First-principles data

Crystal  Space group  Case  Theory  Remark  Result  measured
CaAgP  P-62m  neutral Ca interstitial, 27-atom cell, from the pure elements  SevenNet-0 (machine-learned potential)  -  defect formation enthalpy ΔHf 2.29 eV  -
GaNbS2Se2  Pm  two-dimensional (2D) nanosheet, 2-layer slab  r2SCAN+D3(BJ)  -  mean nearest-neighbour distance 2.394 Å; vertical distance between the top and bottom atoms 9.105 Å; mean interlayer d-spacing 5.971 Å  -
rhombohedral GeTe (11-20)  -  t_film = 8.3 Å  HSE06@PBE  -  calculated Eg^dir 1.037 eV  -
ordered W0.5Mo0.5Se2  -  two-dimensional (2D) nanosheet  r²SCAN  -  electron affinity 3.73 eV  -
WCuAl4  Cmme  (110) surface, 6.7 Å film  GGA-PBEsol  -  D(E) averaged from about 0.2 eV below to about 0.2 eV above EF 0.631 states/eV per atom  -
LaNiSi  I41md  neutral vacancy on the Si sublattice (V_Si), 30-atom supercell  LDA  -  D(E) averaged from about 0.4 eV below to about 0.4 eV above EF 0.814 states/eV per atom  -
MgHgZnTe3  P3m1  -  r²SCAN  -  hole eff. mass (directional harmonic avg.) 0.192 m_0; polycrystalline shear modulus in the Voigt-Reuss-Hill approximation 15.88 GPa; Hill Young's modulus EH 42.27 GPa; C11 66.77 GPa; C12 30.97 GPa  -
ordered ZrSn0.5Ge0.5O4  I-42m  -  rigid-ion Morse (force field)  doubtful: the cell and its end members may not have kept one structure  ΔE_mix vs. I-42m Zr3GeO8 and I-42m Sn3GeO8 24.05 meV/atom  -
Ag2Ni3Sn2  C2/m  -  GGA-PBEsol  -  lattice parameter a 11.72 Å; lattice parameter b 3.991 Å; c 5.302 Å; theoretical density 8.963 g/cm3; mean nearest-neighbour distance 2.548 Å; conventional unit-cell parameter β 110.0 degrees  -
ordered MoS0.25Se1.75  P3m1  neutral vacancy on the Mo sublattice (V_Mo) (site 4 of 4), 36-atom simulation cell, with respect to the elemental phases  LDA  doubtful: it includes the strain energy of another functional's geometry  defect formation enthalpy ΔHf 5.61 eV  -
GeSiCSn  P-4m2  neutral vacancy on the Si sublattice (V_Si), 32-atom supercell  revPBE  doubtful  D(E) averaged from about 0.4 eV below to about 0.4 eV above EF 0.197 states/eV per atom  -
MoN  P3m1  neutral N interstitial, 36-atom cell  GGA-PBEsol  -  D(E) averaged from about 0.4 eV below to about 0.4 eV above EF 0.504 states/eV per atom  -
Au2ZnSiO4  P-3m1  -  PBE+D3(BJ)  doubtful  D(E) averaged from about 0.4 eV below to about 0.4 eV above EF 0.538 states/eV per atom  -
SiO2  P1  B substituting for Si (site 1 of 4), 1 in 8  GGA-PBE  -  lattice parameter a 4.821 Å; lattice parameter b 7.211 Å; c 6.938 Å; average distance from the dopant site to its 4 nearest neighbors 1.475 Å; relative change in mean atomic volume -6.059 %  -
ilmenite NaSbO3 (11-20)  -  t_film = 10.7 Å  LDA  -  ionization potential 7.29 eV  -
ordered Ge0.25Si0.75 (001)  P2/m  H-terminated 20.1 Å slab  revPBE  doubtful  surface energy γ relative to the bulk crystal and gas-phase H2 0.257 J m⁻²  -
fluorite-type SrCl2 (110)  Fm-3m  t_film = 22.0 Å  GGA-PBEsol  -  electron affinity 1.47 eV  -
AuTlSe2 (100)  I-4m2  t_film = 3.7 Å  r²SCAN  -  mean nearest-neighbour distance 2.542 Å; vertical distance between the film's topmost and bottommost nuclei 2.159 Å; minimum nearest-neighbour distance 2.371 Å  -
ordered In0.25Ga0.5Al0.25P (010)  Cm  t_film = 3.9 Å  HSE06@PBE  -  calculated bandgap 2.76 eV  -
matlockite PbFCl  -  -  HSE06@PBE  -  calculated bandgap 4.35 eV  band gap 5.2 eV (single crystal, reflection spectroscopy)
AsSbS3  C2/m  -  r2SCAN+D3(BJ)  -  hole eff. mass (directional harmonic avg.) 0.776 m_0; ω_max(Γ) of the simulation cell 360.2 cm-1  -
2H-CuAlO2  P63/mmc  neutral Al-on-Cu antisite, 32-atom cell, from the pure elements  MACE-MPA-0 (machine-learned potential)  -  defect formation enthalpy ΔHf -0.83 eV  -
θ-Al2O3  C2/m  neutral vacancy on the Al sublattice (V_Al) (6-fold site), supercell size: 30 atoms, chemical potential limit: Al-rich  GGA-PBEsol  -  defect formation enthalpy ΔHf 12.73 eV  -
ordered SrZr0.5Ti0.5O3 (100)  I4/m  t_film = 5.6 Å  r²SCAN  -  mean nearest-neighbour distance 2.011 Å; vertical distance between the film's topmost and bottommost nuclei 4.800 Å; minimum nearest-neighbour distance 1.765 Å  -